1. CuAlOSe (P4/nmm): TPSS calculated bandgap 0.0 eV
2. Rb$_{2}$MoWCl$_{12}$ (rubidium molybdenum tungsten chloride) (R$\bar{3}$m), +4.5% biaxial strain parallel to (0001): DFT (r2SCAN) calculated bandgap 0.0 eV
3. Sr$_{2}$ScNbO$_{6}$ (strontium scandium niobium oxide) (Fm$\bar{3}$m): WC calculated bandgap 2.7 eV
4. AuNCO (Cmcm): hybrid DFT (HSE06) calculated bandgap 1.9 eV
5. Mg$_{4}$SiGe$_{3}$N$_{8}$ (P$\bar{4}$): DFT-PBEsol calculated bandgap 3.0 eV
6. Sc$_{2}$Ir$_{3}$PdSi$_{4}$ (scandium iridium palladium silicide) (P$\bar{4}$m2), fixed La$_{2}$Ir$_{3}$PdSi$_{4}$ cell: HSEsol calculated bandgap 0.0 eV
7. AlAuSiO$_{4}$ (I$\bar{4}$): HSEsol calculated bandgap 2.3 eV
8. Cu2ZnSiS4 (Pc), -1% uniaxial strain along [100]: revPBE0 calculated bandgap 3.9 eV [measured: unstrained Cu2ZnSiS4 (orthorhombic, wurtzite-derived, Pmn21): band gap = 3.04 eV]
9. Sn3P4 (P-43m), on the lattice of Ge3P4: hybrid DFT (HSE06) calculated bandgap 0.6 eV
10. In$_{2}$AlN$_{3}$ (indium aluminum nitride) (P3m1): r²SCAN0 calculated bandgap 2.3 eV
11. SrB$_{2}$S$_{4}$ (R$\bar{3}$), +1% biaxial strain parallel to (0001): WC calculated bandgap 2.9 eV
12. Sr$_{4}$Cr$_{2}$C (strontium chromium carbide) (I4$_{1}$/amd): AM05 (remark: not the ground state) calculated bandgap 0.0 eV
13. Sr$_{3}$In$_{3}$Ge$_{2}$NbO$_{14}$ (P321): LMBJ calculated bandgap 4.6 eV
14. calcium thioaluminate (I422), +1.6% [100] uniaxial strain: DFT (LDA) calculated bandgap 3.2 eV [measured: unstrained CaAl2S4 (Fddd): band gap = 4.83 eV (single crystal, 13 K, optical absorption)]
15. Ca2FeCuO4 (C2/m), at 4.5 GPa: DFT-PBEsol (remark: doubtful) calculated bandgap 0.0 eV
16. WHfS$_{2}$Te$_{2}$ (P3m1): MS-PBEl calculated bandgap 0.0 eV
17. Sr2BiSbO6 (R-3): DFT (r2SCAN) calculated bandgap 2.7 eV
18. Fe$_{5}$RhPt$_{2}$ intermetallic (I4/mmm), -1% biaxial strain parallel to (001): PBEsol+DMFT calculated bandgap 0.0 eV
19. Sn3Se4 (P21/c): hybrid DFT (HSE06) calculated bandgap 0.0 eV
20. n-butane (C$_{4}$H$_{10}$), -1.2% biaxial strain parallel to (001): DFT (LDA) calculated bandgap 6.5 eV
21. CdHg2S2Se (R3m), -0.75% biaxial strain in the (0001) plane: WC calculated bandgap 0.0 eV
22. gadolinium scandate (P6$_{3}$/mmc): PBEsol+SOC calculated bandgap 2.8 eV
23. Ba$_{4}$SiBr$_{4}$ (C2/m): DFT (LDA) calculated bandgap 0.5 eV
24. calcium ferrite-type CaAl$_{2}$O$_{4}$, -3% biaxial strain parallel to (001): r²SCANh calculated bandgap 6.2 eV
25. Cu$_{7}$Ag$_{2}$ intermetallic (P$\bar{3}$1m): PBEsol+D3(BJ) calculated bandgap 0.0 eV
26. Zn$_{4}$BeS$_{3}$Se$_{2}$ (R3m): hybrid DFT (HSE06) calculated bandgap 2.7 eV
27. Sn2BiScSe2S3 (Cm), +2.4% biaxial strain in the (001) plane: DFT (r2SCAN) calculated bandgap 0.7 eV
28. HgCuAgGeTe$_{4}$ (Ama2): DFT (r2SCAN) calculated bandgap 0.0 eV
29. RaMoF6 (R-3m), -2% biaxial strain in the (11-20) plane: r²SCANh calculated bandgap 1.7 eV
30. ZrIrSn (P-62m): r²SCAN+SOC calculated bandgap 0.0 eV
31. Sn$_{3}$CdS$_{3}$Te (R3m), fixed CdZn$_{3}$S$_{3}$Te cell: HSEsol calculated bandgap 0.0 eV
32. Ti$_{2}$CoRuSi$_{2}$ (titanium cobalt ruthenium silicide) (R3m): OFR2 calculated bandgap 0.0 eV